Computed values

compound & symmetry & system & observed & method & remark & result \\
\hline
ordered KI$_{0.5}$Br$_{1.5}$ & C2/m, monoclinic & - & - & PBEsol & - & static ε$_r$ 5.9 \\
Pb$_2$Sn$_3$HgS$_6$ & Cm, monoclinic & - & - & r2SCAN & - & lowest ω$_{opt}$(Γ) (< 0 if imaginary) 33.54 cm-1 \\
BeO & P4$_2$/mnm, tetragonal & - & BeO (P63mc): band gap 10.59 eV (ground-state structure, not zinc-blende) & WC & - & theoretical bandgap 7.08 eV \\
CsRbKSb & F$\bar{4}$3m, cubic & - & - & HSE06 & - & formation energy from the elements -0.43 eV atom⁻¹ \\
InBr2Cl & P1 & - & - & HSE06 & - & theoretical bandgap 4.05 eV \\
La3Ga2 & I4/mmm & - & - & WC & - & N(E) within ~0.2 eV of E$_F$ 1.087 states/eV per atom \\
ZrTi$_2$MoGe$_2$ & P4mm, tetragonal & - & - & PBEsol & - & lowest ω$_{opt}$(Γ) (< 0 if imaginary) 96.18 cm-1; ρ$_{ab}$ (phonon-limited, 300 K) 21.30 μΩ·cm; ρ$_{ph}$(300 K) along c 59.34 μΩ·cm; electron-phonon coupling strength λ 0.321; electronic mean free path at room temperature 5.261 nm \\
Y$_6$WO$_{12}$ & R$\bar{3}$, rhombohedral & - & volume 13.45 Å³/atom (diffraction) & PET-MAD-S 1.6 (machine-learned potential) & - & volume 13.5 Å^3/atom \\
Rh$_2$GaGe & Fm$\bar{3}$m, cubic & on the lattice of Co2GaGe & - & PET-OMat-S (machine-learned potential) & - & lowest ω$_{opt}$(Γ) (< 0 if imaginary) 206.5 cm-1 \\
SrMgTl$_2$ & Fm$\bar{3}$m, cubic & - & - & mBEEF & - & formation energy from the elements -0.38 eV atom⁻¹ \\
BiCrF$_6$ & R$\bar{3}$, rhombohedral & - & - & PBEsol & doubtful: two programs disagree under PBEsol & volume 15.3 Å^3/atom \\
Y$_2$Ni$_2$GeSi & P$\bar{6}$m2, hexagonal & - & - & PBEsol+U & - & N(E) within ~0.2 eV of E$_F$ 0.898 states/eV per atom \\
RaSrSe$_2$ & R$\bar{3}$m, rhombohedral & - & - & optB88-vdW & - & electron band mass 0.42 m0 \\
InGa$_2$Zn & P4/mmm, tetragonal & on the lattice of InGa2Sn & - & PBEsol & without LO-TO splitting & top zone-centre optical mode 126 cm-1 \\
Ca3MgO & Pm-3m & on the lattice of Ba3MgO & - & HSE06 & - & N(E) within ~0.2 eV of E$_F$ 0.418 states/eV per atom \\
ClF & P21/c & at 4.5 GPa & - & rVV10 & - & theoretical bandgap 1.48 eV \\
Mg5S3Se2 & Cm & - & - & BLYP & - & electron band mass 0.23 m0 \\
HfFe$_5$ & F$\bar{4}$3m, cubic & at 5 GPa & - & HISS & - & magnetic moment 2.02 Bohr magnetons per atom \\
Mg$_2$LaZn$_2$ & I4/mmm, tetragonal & - & - & SevenNet-l3i5 (machine-learned potential) & - & elastic modulus C$_{44}$ 18.61 GPa; ν$_{VRH}$ 0.360; isotropic aggregate V$_P$ 3.784 km s⁻¹; transverse elastic wave velocity in the polycrystal 1.768 km s⁻¹; Debye temperature from elastic constants 208.6 K \\
K$_3$HF$_2$ & P$\bar{3}$m1, trigonal & - & - & rev-vdW-DF2 & doubtful & directionally averaged hole effective mass (harmonic mean) 4.348 m0 \\
Nb$_3$Al$_5$ & Cmmm, orthorhombic & - & - & SevenNet-0 (machine-learned potential) & doubtful: it relaxed to a cell whose proportions differ from the given one's by over 8%; without LO-TO splitting & top zone-centre optical mode 333 cm-1 \\
YInAl$_2$N$_4$ & I$\bar{4}$, tetragonal & - & - & LDA & doubtful: it includes the strain energy of another functional's geometry & formation energy from the elements -1.25 eV atom⁻¹ \\
ordered Ga$_{0.4}$Al$_{0.6}$Sb & C2, monoclinic & - & - & PET-OMAD-S (machine-learned potential) & without LO-TO splitting & top zone-centre optical mode 309 cm-1 \\
H$_3$BOF$_4$ & P$\bar{1}$, triclinic & at 1.5 GPa & - & DD-r2SCANH & - & theoretical direct band gap 14.90 eV \\
Ru$_2$CuAl & P4/mmm, tetragonal & - & - & MS-PBEl & doubtful & mean carrier speed at the Fermi energy 3.958 10⁵ m/s \\
chalcopyrite ZnSnAs$_2$ & I$\bar{4}$2d, tetragonal & -0.5% biaxial strain in the (001) plane & unstrained ZnSnAs2 (chalcopyrite, I-42d): band gap 0.73 eV (at Γ) & r2SCAN & - & theoretical bandgap 0.34 eV \\
TaRu5Al4 & P4/mmm & - & - & HSEsol & - & N(E) within ~0.2 eV of E$_F$ 0.405 states/eV per atom \\
Ti$_4$CoP & I422, tetragonal & - & - & r2SCAN & - & theoretical bandgap 0.00 eV \\
HfSnPtSe$_6$ & R3, rhombohedral & +2.4% biaxial strain in the (0001) plane & - & r2SCAN+D3(BJ) & - & strain-induced change in total energy 10.34 meV per atom; mean in-plane stress σ$_∥$ (positive = tensile) 2.724 GPa \\
TiPtCuAl & F$\bar{4}$3m, cubic & on the lattice of TiNiCuAl & - & AM05 & - & N(E) within ~0.2 eV of E$_F$ 0.323 states/eV per atom; mean carrier speed at the Fermi energy 2.408 10⁵ m/s \\
Cs$_2$GeCl$_5$Br & I4mm, tetragonal & +0.8% uniaxial strain along [110] & - & PBEsol & - & volume 30.5 Å^3/atom \\
AuCuIn$_2$O$_4$ & P$\bar{6}$m2, hexagonal & - & - & r2SCAN & without LO-TO splitting & top zone-centre optical mode 705 cm-1 \\